At the DFT (PBEsol) level, tetragonal ScYAl₂O₆ (P4/mmm, tetragonal) shows a hole mass (harmonic mean over directions) of 0.682 m_e. As measured, CdTe (F-43m) has a shear modulus of 14.2 GPa and a Young's modulus of 38.4 GPa. According to DFT (r2SCAN), rock-salt CdTe (Fm-3m) has a density of states at the Fermi level of 0.402 states/eV per atom, a mean Fermi velocity of 4.657 10⁵ m/s, a shear modulus (Hill average) of 23.69 GPa, a Young's modulus (Hill average) of 62.07 GPa, an elastic constant C11 of 93.39 GPa and an elastic constant C12 of 35.01 GPa. According to PET-OMat-S (machine-learned potential), BaTiO3 (Amm2) has an energy relative to the P4mm structure of -3.13 meV/atom. According to DFT (PBE), an atomically thin sheet of Ga₂SeTe₂ (remark: without LO-TO splitting) has a top optical phonon of 219 cm⁻¹. According to DFT (PBEsol), monoclinic ZrSnGe₂O₈ (P2/m, monoclinic) has a theoretical band gap of 1.3 eV. At the DFT (PBEsol) level, orthorhombic In₅Sc₃N₈ (Cmm2, orthorhombic) (+0.75% biaxial strain in the (010) plane) shows a lattice constant a of 7.048 Å, a lattice constant b of 6.955 Å, a lattice constant c of 9.877 Å, a density of 5.632 g/cm³, a mean distance to the nearest neighbour of 2.126 Å and a shortest distance from N to its first shell of neighbours of 2.094 Å. According to DFT (PBE), TaAsO5 (Pnma) has a theoretical smallest direct gap of 3.073 eV. According to DFT (PBE), orthorhombic MoNiSi₂ (Pmn2₁, orthorhombic) (remark: doubtful) has a density of states within about 0.2 eV of the Fermi level of 0.205 states/eV per atom. At the DFT (PBEsol) level, monoclinic In₄Ga₂PAs₅ (C2, monoclinic) shows an energy of formation of -0.2 eV per atom. According to DFT (PBE), NaLaFeTaO6 (F-43m) has a density of states within about 0.2 eV of the Fermi level of 0.408 states/eV per atom, a spin polarisation near the Fermi level of -100 % and a largest spin moment on one atom of 0.903 μB. At the revPBE level, trigonal PbSi₃Ge₄ (P3m1, trigonal) (-4.5% biaxial strain in the (0001) plane) shows a theoretical band gap of 0.0 eV. According to DFT (PBE), Ge2Si3 (R3m) has a theoretical smallest direct gap of 0.942 eV. At the DFT (PBEsol) level, tetragonal In₂PAs (P4̄m2, tetragonal) (+3% uniaxial strain along [001]) shows a lowest optical phonon at the zone centre (negative if imaginary) of 59.35 cm⁻¹. According to GW (G0W0 from PBE), Cd2SeTe (P3m1) has a theoretical band gap of 0.9 eV. According to PET-OMat-S (machine-learned potential), hexagonal Mg₄As₂Te (P6̄m2, hexagonal) has a bulk modulus of 36 GPa. According to DFT (PBE), hexagonal TaNbVN₃ (P6̄m2, hexagonal) (P-6m2 order with 0% unlike pairs) has a density of 9.912 g/cm³, a mean distance to the nearest neighbour of 2.178 Å, a lattice constant a of 2.901 Å and a lattice constant c of 16.86 Å. In the lab, unstrained Ga4Se3S (alloy, P-6m2) shows a highest zone-centre phonon of 324.9 cm⁻¹ (300 K, Raman scattering). According to PBE+D3(BJ), Ga4Se3S (P3m1) (-1.2% biaxial strain in the (0001) plane) (remark: without LO-TO splitting) has a top optical phonon of 331 cm⁻¹. According to LAK, K2SnGeCl6 (Pm) (-1.5% biaxial strain in the (100) plane) has an energy relative to the unstrained cell of 1.335 meV/atom and a mean in-plane stress, positive in tension of -0.394 GPa. According to DFT (PBEsol), cubic SiGeO₄ (F4̄3m, cubic) (remark: without LO-TO splitting) has a top optical phonon of 1143 cm⁻¹. According to DFT (PBE), CsCl-type CaCd has an energy of formation of -0.4 eV per atom. At the DFT (PBEsol) level, rhombohedral RuPt (R3̄m, rhombohedral) (-0.5% biaxial strain in the (0001) plane) shows a volume of 14 Å³ per atom. At the rev-vdW-DF2 level, h-BN (P63/mmc) (-1% biaxial strain in the (0001) plane) shows an energy relative to the unstrained cell of 6.386 meV/atom and a mean in-plane stress, positive in tension of -11.38 GPa. In experiments on Bi2O2Se (I4/mmm), the volume is 18.49 Å³/atom (diffraction). According to SevenNet-0 (machine-learned potential), Bi2O2Se (I4/mmm) has a volume of 19 Å³ per atom. According to DFT-LDA, tetragonal TaWC₂ (P4/mmm, tetragonal) (remark: doubtful: it includes the strain energy of another functional's geometry) has an energy of formation of -0.2 eV per atom. Experimentally, Ni3TeO6 (R3) has an ordered moment of 2.03 μB (for Ni, neutron powder diffraction). According to DFT (PBEsol), Ni3TeO6 (R3) has a largest spin moment on one atom of 1.460 μB. According to HSE06@PBE, trigonal W₂MoS₄Se₂ (P3m1, trigonal) (+1% uniaxial strain along [0001]) has a theoretical band gap of 1.2 eV. At the DFT (r2SCAN) level, tetragonal TiNbC₂ (P4/mmm, tetragonal) shows an elastic constant C13 of 119.6 GPa, an elastic constant C33 of 645.5 GPa, an elastic constant C44 of 200.4 GPa, a Poisson's ratio (Hill average) of 0.198, a longitudinal speed of sound in a polycrystal of 9.558 km/s and a transverse speed of sound in a polycrystal of 5.864 km/s. According to RPBE, monoclinic Li₂Na₃Ag₃Se₄ (Cm, monoclinic) (remark: doubtful: it includes the strain energy of another functional's geometry) has an energy of formation of -0.7 eV per atom. According to PET-OMAD-S (machine-learned potential), trigonal AgAuI₂ (P3m1, trigonal) has an elastic constant C44 of 4.71 GPa, a Poisson's ratio (Hill average) of 0.430, a longitudinal speed of sound in a polycrystal of 2.599 km/s, a transverse speed of sound in a polycrystal of 0.908 km/s and an elastic Debye temperature of 95.82 K. At the rev-vdW-DF2 level, monoclinic Sn₃GeO₄ (Cm, monoclinic) (remark: doubtful: the cell's symmetry or starting geometry may have kept it from a lower structure) shows a lattice constant a of 5.023 Å, a lattice constant b of 4.623 Å, a lattice constant c of 11.83 Å, a density of 5.961 g/cm³, a mean distance to the nearest neighbour of 2.082 Å and a β of the conventional cell of 91.31 °. At the MACE-MPA-0 (machine-learned potential) level, rhombohedral cadmium metastannate (CdSnO₃) (R32, rhombohedral) (+3% biaxial strain in the (0001) plane) shows a volume of 14 Å³ per atom. At the rigid-ion Morse (force field) level, rhombohedral CaAl₂ZrO₆ (R32, rhombohedral) (at 4.5 GPa) shows a volume of 10 Å³ per atom.